[DFT-HSE06] Cu2SnBr6 (P-1): calculated minimum vertical gap between the valence and conduction bands = 1.18 eV
[r2SCANh] Ra2TeF2 (I4/mmm): calculated minimum vertical gap between the valence and conduction bands = 3.46 eV, ρ = 7.04 g/cm3, decomposition energy (negative if stable) = -12 meV/atom
[DFT-HSE06] chalcopyrite copper gallium sulfide: calculated minimum vertical gap between the valence and conduction bands = 2.15 eV; vs experiment: band gap = 2.5 eV (chalcopyrite, 298 K, direct)
[DFT-HSE06] CsAgAu2S2 (Cmcm): calculated minimum vertical gap between the valence and conduction bands = 3.30 eV
[DFT-HSE06] Ba2PbTeO6 (R-3): calculated minimum vertical gap between the valence and conduction bands = 4.01 eV
[DFT-r2SCAN] NiAs-type manganese selenide: calculated minimum vertical gap between the valence and conduction bands = 1.64 eV; vs experiment: MnSe (F-43m): band gap = 3.4 eV (film)
[DFT-r2SCAN] OsInGa2 (P4_2nm): calculated minimum vertical gap between the valence and conduction bands = 1.11 eV
[DFT-HSE06] BaMgSiS4 (P-42m): calculated minimum vertical gap between the valence and conduction bands = 4.50 eV
[DFT-HSE06] NaCaYF6 (P3): calculated minimum vertical gap between the valence and conduction bands = 9.95 eV
[DFT-HSE06] zinc pyroarsenate (Zn2As2O7) (C2/m): calculated minimum vertical gap between the valence and conduction bands = 4.68 eV
[DFT-HSE06] TlSbO3 (Pbcm): calculated minimum vertical gap between the valence and conduction bands = 2.62 eV
[DFT-HSE06] SiPN3 (Cc): calculated minimum vertical gap between the valence and conduction bands = 5.84 eV